First-principles data

crystal, space group, system, theory, remark, result, expt.
BaCaMnO4, I4mm, on the lattice of BaSrMnO4, HISS, -, total magnetic moment per atom 0.00 μB/atom, -
C4H10Se, "P21, No. 4", pressure: 1 GPa, HSE06+D3(BJ), -, m_e* 1.00 m0, -
YSc3Ru6Ni2, "R3m, No. 160", -, PET-OMat-S (machine-learned potential), -, ΔE_f -0.38 eV/atom, -
Zr3Pd3Al2Ga, "Ama2, No. 40", -, SCAN, doubtful: it includes the strain energy of another functional's geometry, total energy with respect to the Amm2 configuration with 33% unlike-atom pairs 2.040 meV atom⁻¹, -
Sb4Se3, R-3m, -, rev-vdW-DF2, without LO-TO splitting, highest optical phonon frequency at Γ 187 cm^-1, -
SnSi8C, "R3m, No. 160", -, vdW-DF3-opt2, -, density of states N(E) averaged over approximately E_F ± 0.2 eV 0.110 states/eV per atom, -
AuVTe2, "R-3m, No. 166", pressure: 15 GPa, DFT-PBEsol, -, density of states N(E) averaged over approximately E_F ± 0.2 eV 0.417 states/eV per atom, -
Sc6RuTe2, "P-62m, No. 189", -1.5% strain applied along the [1-100] axis, DFT-r2SCAN, "doubtful: the cells may differ in a second way, such as a distortion that only some of them made, so their differences needn't come from the stated change", density of states N(E) averaged over approximately E_F ± 0.2 eV 0.888 states/eV per atom, -
YbPt, "Pm-3m, No. 221", biaxially strained by +1.2% in the (111) plane, MGGAC, -, density of states N(E) averaged over approximately E_F ± 0.2 eV 0.294 states/eV per atom; mean carrier speed at the Fermi energy 3.589 10⁵ m/s, -
LiSc2BiO6, "R3, No. 146", "R3 ordered phase, 12% dissimilar pairs", MACE-MPA-0 (machine-learned potential), -, elastic tensor component C44 29.91 GPa; max. Γ phonon freq. (computed cell) 678.4 cm^-1; total energy with respect to the R3 configuration with 100% unlike-atom pairs 48.81 meV atom⁻¹; ν_VRH 0.306; polycrystalline longitudinal elastic wave velocity v_l 5.164 km/s; polycrystalline shear wave velocity 2.732 km/s, -
C6Cl2N4S2, "P21/c, No. 14", pressure: 6 GPa, HSE06+D3, -, lattice parameter a 3.425 Å; lattice parameter b 7.193 Å; lattice parameter c 14.73 Å; ρ_calc 2.462 g/cm3; average nearest-neighbor distance 1.428 Å, -
γ-TeO2, "P212121, No. 19", "uniaxial ε_[001] = +2%, ε_⊥ = 0", DFT-PBEsol, -, hole eff. mass (directional harmonic avg.) 3.300 m0; median optical transition energy E_med 5.925 eV; E_strain 0.599 meV atom⁻¹; σ_uniaxial (tensile > 0) 0.941 GPa, -
MoPO5, "C2/c, No. 15", pressure: 6 GPa, DFT-PBEsol, -, atomic volume 11.3 Å3/atom, "MoPO5 (Cc) at ambient pressure: volume 12.23 Å³/atom (300 K, diffraction)"
V3SnO8, P2, "+2.25% biaxial strain in the (100) plane, other dimensions held", MGGAC, -, total magnetic moment per atom 0.25 μB/atom, -
La3AgN3, "P4/mmm, No. 123", -, DFT-r2SCAN, -, ρ_calc 7.226 g/cm3; average nearest-neighbor distance 2.353 Å; lattice parameter a 3.763 Å; lattice parameter c 9.194 Å; mean distance d_avg of the 2 nearest atoms from the Ag site 2.118 Å, -
Ir5Ni2, I4/mmm, at 2 GPa, DFT-PBEsol, -, density of states N(E) averaged over approximately E_F ± 0.2 eV 1.161 states/eV per atom, -
PbLaBiZrO6, R3, -, vdW-DF-cx, doubtful: it includes the strain energy of another functional's geometry, ΔE_f -2.52 eV/atom, -
Ba2MnTaO6, "Fm-3m, No. 225", in the Ba2YbTaO6 lattice, MGGAC, -, density of states N(E) averaged over approximately E_F ± 0.2 eV 0.175 states/eV per atom; electron spin polarization in an energy window around E_F 100 %; largest single-site spin moment (m_max) 3.982 Bohr magnetons, -
IrCuAl2, Cmme, -, DFT-r2SCAN, -, first-shell Al bond distance (max.) 3.105 Å, -
Ga2TeSe, P3m1, -, BEEF-vdW, -, lowest zone-centre optic mode frequency (negative when imaginary) 27.98 cm^-1, -
RaVF6, "R-3m, No. 166", -, DFT-PBEsol, -, total magnetic moment per atom 0.12 μB/atom, -
Zr2TiMoN4, P2/m, -1.5% biaxial strain in the (100) plane, DFT-PBEsol, -, density of states N(E) averaged over approximately E_F ± 0.2 eV 0.347 states/eV per atom; E_strain 7.181 meV atom⁻¹; average in-plane stress (tensile positive) -7.120 GPa, -
In2Ni3As, "R-3m, No. 166", -, HSEsol, -, density of states N(E) averaged over approximately E_F ± 0.2 eV 0.285 states/eV per atom, -
Cs2NaZnF6, "Fm-3m, No. 225", biaxially strained by +0.5% in the (111) plane, DFT-PBEsol, "doubtful: the average over energy may be far from the value at the Fermi level itself, and can even change the other way", density of states N(E) averaged over approximately E_F ± 0.2 eV 0.955 states/eV per atom, -